{"formula": "Li2NbBiO6", "sg": "R-3", "case": "1 + 1 superlattice", "xc": "PW91", "theoretical band gap [eV]": 1.3}
{"formula": "Ge2SSe", "sg": "Cm", "lab value": "Ge2SSe (alloy, Pnma): band gap = 1.28 eV (optical absorption)", "xc": "r2SCAN0", "remark": "doubtful: the step to a band edge, which was taken from another method's bands, may not hold here", "theoretical band gap [eV]": 0.9}
{"formula": "In2Ga2Sb3As", "sg": "Cm", "case": "1/1 SL", "xc": "DFT-LDA", "theoretical band gap [eV]": 0.0}
{"formula": "M-type LuTaO4", "xc": "SCAN", "theoretical band gap [eV]": 4.5}
{"formula": "Cd2MgZnS2Se2", "sg": "P3m1", "case": "3/3 SL", "xc": "PBE0@PBE", "theoretical band gap [eV]": 3.0}
{"formula": "B1 HfC", "xc": "GGA-PBE", "theoretical band gap [eV]": 0.0}
{"formula": "CuIr", "sg": "P4/mmm", "case": "1/1 SL", "xc": "WC+SOC", "theoretical band gap [eV]": 0.0}
{"formula": "Bi2Se2Te", "case": "2D sheet", "xc": "PBE+rVV10L", "theoretical band gap [eV]": 1.2}
{"formula": "Si4C2SnGe", "sg": "Pm", "case": "1/1 SL", "xc": "DFT-LDA", "theoretical band gap [eV]": 0.2}
{"formula": "Pd2CoNiGe2Si2", "sg": "Pm", "case": "1/1 SL", "xc": "GGA-PBEsol", "theoretical band gap [eV]": 0.0}
{"formula": "Ag4TiSe4", "sg": "I-42m", "xc": "r2SCANh", "theoretical band gap [eV]": 2.0}
{"formula": "Bi2SeTe2", "case": "2D sheet", "xc": "r2SCAN+D3(BJ)", "theoretical band gap [eV]": 1.4}
{"formula": "AlBSb2", "sg": "P-4m2", "xc": "GGA-PBE", "theoretical band gap [eV]": 0.0}
{"formula": "MnAs", "sg": "P63/mmc", "lab value": "band gap = 0 eV (metallic, no gap)", "xc": "r²SCAN", "theoretical band gap [eV]": 0.0}
{"formula": "HfTiO4", "sg": "P21212", "lab value": "HfTiO4 (orthorhombic, Pbcn): optical gap = 3.42 eV (film, annealed, indirect allowed transition, XPS Hf:Ti 0.38:0.62, optical absorption)", "xc": "GGA-PBE", "theoretical band gap [eV]": 2.6}
{"formula": "B2 CsI", "lab value": "band gap = 6.3 eV (B2 (CsCl-type))", "xc": "B3LYP", "theoretical band gap [eV]": 5.4}
{"formula": "In2SeS", "case": "sheet", "xc": "r2SCAN+D3(BJ)", "theoretical band gap [eV]": 2.1}
{"formula": "Al3PSb2", "sg": "Imm2", "xc": "PBE0@PBE", "theoretical band gap [eV]": 2.2}
{"formula": "Cd2Zn2S3Te", "sg": "Pmm2", "xc": "HSE06@PBE", "theoretical band gap [eV]": 1.1}
{"formula": "Ge4SSe3", "sg": "Pm", "lab value": "GeS0.25Se0.75 (alloy, Pnma): band gap = 1.27 eV (nanostructure, diffuse reflectance)", "xc": "HSE", "theoretical band gap [eV]": 1.2}
{"formula": "MoSTe", "sg": "P63mc", "xc": "HSE06@PBE", "theoretical band gap [eV]": 0.7}
{"formula": "InGaSSe", "case": "sheet", "xc": "HSE06@PBE", "theoretical band gap [eV]": 2.7}
{"formula": "Mg2RbAgF6", "sg": "P4/mmm", "case": "1/1 SL", "xc": "HSE06@PBE", "theoretical band gap [eV]": 5.2}
{"formula": "anatase TiO2", "sg": "I41/amd", "lab value": "band gap = 3.2 eV (anatase)", "xc": "GW (G₀W₀@PBEsol)", "theoretical band gap [eV]": 3.7}
{"formula": "MgSn2I3Br3", "sg": "P-31m", "case": "2/2 SL", "xc": "HSE06@PBE", "theoretical band gap [eV]": 2.1}
{"formula": "InAlN2", "sg": "I-42d", "lab value": "Al0.5In0.5N (alloy, wurtzite, P63mc): optical gap = 2.56 eV (film, sputtered on sapphire, degenerate n-type 10^20-10^21 cm-3, Burstein-Moss shifted)", "xc": "GLLB-SC", "theoretical band gap [eV]": 2.5}
{"formula": "Cd2Pb2SSeTe2", "sg": "P1", "case": "2/2 SL", "xc": "DFT-LDA", "remark": "doubtful: the gap is so narrow that the bands may be crossed or inverted", "theoretical band gap [eV]": 0.1}
{"formula": "RhPt", "sg": "P4/mmm", "case": "1/1 SL", "xc": "GGA-PBE", "theoretical band gap [eV]": 0.0}
{"formula": "Al2MnNi", "sg": "P4/mmm", "xc": "PW91", "theoretical band gap [eV]": 0.0}
{"formula": "PbBr2", "case": "sheet, two layers, parallel, Br over Pb", "xc": "HSE06@PBE", "theoretical band gap [eV]": 3.5}
{"formula": "SbAsS2I2", "sg": "P21/m", "case": "2/2 SL", "xc": "DFT-LDA", "theoretical band gap [eV]": 0.8}
{"formula": "HfTaZr2Nb2N6", "sg": "P3m1", "case": "2 + 2 superlattice", "xc": "GGA-PBE", "theoretical band gap [eV]": 0.0}